With r²SCAN, we obtain for the PdNiP(100) surface (space group P4/nmm) (3.6 Å slab) a calculated band gap of 0.00 eV. With rVV10, we obtain for a neutral Te vacancy (6-fold site) in TeAs2 (space group P-3m1) (63-atom cell, Te-rich) (remark: doubtful) a formation enthalpy of 1.49 eV. With r²SCAN, we obtain for Ti₆PtTe₂ (space group P-62m) an a-axis length of 7.251 Å, a c-axis lattice parameter of 3.572 Å, a density of 7.530 g cm⁻³, an average nearest-neighbor distance ⟨dNN⟩ of 2.691 Å and a minimum atomic pair distance r_min of 2.544 Å. Calculations on a Cu_Ge center in MnGaGe (space group P4/nmm) (1-in-8 replacement) with PBEsol+DMFT yield a largest local d moment surviving at long times in the paramagnet of 2.073 Bohr magnetons and a largest instantaneous d-shell magnetic moment of 2.664 Bohr magnetons. With RS-DDH, we obtain for a Pb_Sn center (site 4 of 5) in ordered Sn₀.₆₂₅Ge₀.₃₇₅O (space group Pmm2) (1-in-10 replacement) a calculated max. energy gap near EF of 0.805 eV and a calculated occupied-unoccupied gap of 0.805 eV. With MACE-MPA-0 (machine-learned potential), we obtain for TiPt3Si6 (space group P3m1) a formation enthalpy of -0.47 eV/atom. Calculations on scheelite LuNbO₄ with GGA-PBEsol (remark: without LO-TO splitting) yield an ω_max(Γ) of 782 1/cm. Calculations on the Cu₂GeO₃(010) surface (space group Cc) (15.9 Å slab) with HSE (remark: doubtful: the cells may differ in a second way, such as a distortion that only some of them made, so their differences needn't come from the stated change) yield a calculated band gap of 1.54 eV. Calculations on Cu2GeS3 (space group Cm) with rev-vdW-DF2 yield an average DOS within approximately ±0.4 eV of the Fermi level of 0.132 states/eV per atom. Calculations on a Ca_Ba center in Ba₂BiI (space group R-3m) (1-in-14 replacement) with GGA-PBEsol yield a substitution energy of 0.47 eV. Calculations on a Si_As center (site 2 of 2) in a sheet of As₂O₃ (1-in-8 replacement) with HLE17 yield a net magnetic moment of the simulation cell (spin only) of 1 Bohr magnetons and a maximum site-projected spin moment of 0.339 Bohr magnetons. With DFT-LDA, we obtain for a neutral V_Ca center in Ca₂SnBi₄ (space group I4/mmm) (28-atom supercell, elemental reference states) (remark: doubtful: it includes the strain energy of another functional's geometry) a formation enthalpy of 2.72 eV. Calculations on a Ge_Al center in VMnFeAl (space group F-43m) (1-in-8 replacement) with GGA-PBEsol yield an a-axis length of 5.681 Å, an avg. dopant–NN distance (8 neighbors) of 2.455 Å and an atomic volume change ΔΩ/Ω0 of -0.302 %. Calculations on a Si_As center (site 1 of 2) in SrLaAs₂O₈ (space group I-4) (1-in-4 replacement) with HSE yield an average DOS within approximately ±0.4 eV of the Fermi level of 0.556 states/eV per atom. With r²SCAN, we obtain for a Sb_Se center (site 2 of 3) in ZnIn₂SSe₃ (space group P1) (1-in-15 replacement) an a-axis length of 5.722 Å, a unit cell dimension b of 5.709 Å, a c-axis lattice parameter of 6.955 Å, an avg. dopant–NN distance (3 neighbors) of 2.735 Å and an atomic volume change ΔΩ/Ω0 of 1.197 %. Calculations on CaAuZn₃ (space group C2/c) with SG4 yield an average DOS within approximately ±0.4 eV of the Fermi level of 0.442 states/eV per atom. With HISS+SOC, we obtain for a (110) thin film of TaAu₂Cu (slab thickness of about 8 Å) an E_vac − EF of 4.57 eV. Calculations on a neutral Zr_Mg center in Li₂MgZrSe₄ (space group P2/m) (32-atom supercell, elemental reference states) with HSE (remark: doubtful: it includes the strain energy of another functional's geometry) yield a formation enthalpy of -0.22 eV. Calculations on the Zr₂Sn(101) surface (space group I4/mmm) (13.8 Å slab) with WC yield an average DOS within approximately ±0.2 eV of the Fermi level of 0.936 states/eV per atom. Calculations on a Rh_V center in B-V₂O₅ (1-in-8 replacement) with HSE (remark: doubtful) yield a calculated max. energy gap near EF of 1.188 eV. In the lab, undoped V2O5 (Pmmn) shows a band gap of 2.06 eV (powder, diffuse reflectance). With PET-OMAD-S (machine-learned potential), we obtain for Au2Sn2Sb (space group Cmc21) a VRH shear modulus G of 15.18 GPa, a polycrystalline Young's modulus (Hill) of 42.01 GPa, a Hill-averaged Poisson ratio of 0.384, a longitudinal acoustic velocity (polycrystalline average) of 2.905 km s⁻¹, a transverse elastic wave velocity in the polycrystal of 1.262 km s⁻¹ and a Debye temperature (elastic) of 142.8 K. Calculations on PoSe (space group P4/mmm) with WC yield an average DOS within approximately ±0.4 eV of the Fermi level of 0.692 states/eV per atom. Calculations on YbPd₄Pt (space group Cmmm) with SevenNet-0 (machine-learned potential) yield a VRH shear modulus G of 45.10 GPa, a polycrystalline Young's modulus (Hill) of 121.4 GPa, an ω_max(Γ) of the simulation cell of 254.6 1/cm, a Hill-averaged Poisson ratio of 0.346, a longitudinal acoustic velocity (polycrystalline average) of 3.984 km s⁻¹ and a transverse elastic wave velocity in the polycrystal of 1.934 km s⁻¹. With HSE, we obtain for S substituting for Se in Li4SeO5 (space group C2/c) (1 in 4) (remark: doubtful: it includes the strain energy of another functional's geometry) a substitution energy of -1.75 eV. With r²SCAN, we obtain for the Ba₂RhPdGa(100) surface (space group P4/nmm) (8.9 Å slab) a surface energy per unit area of 0.72 J/m2. With r2SCAN+SOC, we obtain for Zn substituting for Al (3-fold site) in Ba2Sr3Al5Sn (space group P-6m2) (1 in 20) (remark: doubtful) an average DOS within approximately ±0.4 eV of the Fermi level of 0.345 states/eV per atom. Calculations on a P_Te center in NiTe (space group R3m) (1-in-15 replacement) with r2SCAN+SOC yield an average DOS within approximately ±0.4 eV of the Fermi level of 0.502 states/eV per atom. With DFT-LDA, we obtain for the Rb₂P₂MnS₆(010) surface (space group P2₁/c) (6.1 Å slab) a maximum site-projected spin moment of 4.675 Bohr magnetons. Calculations on a neutral Ga-on-As antisite in Ga2NAs (space group R3m) (28-atom cell) with DFT-LDA yield an average DOS within approximately ±0.4 eV of the Fermi level of 0.171 states/eV per atom. Calculations on an Ag_Mg center (next to 8 Mg and 6 Zn) in Mg₄Zn₃ (space group R-3) (1-in-16 replacement) with DFT-LDA yield an average DOS within approximately ±0.4 eV of the Fermi level of 0.296 states/eV per atom. With WC, we obtain for Rb₂MnI₆ (space group Fm-3m) a magnetic moment of 0.34 μB/atom. Calculations on CrAl₁₂ (space group Im-3) with LDA+SOC yield an average DOS within approximately ±0.4 eV of the Fermi level of 0.397 states/eV per atom.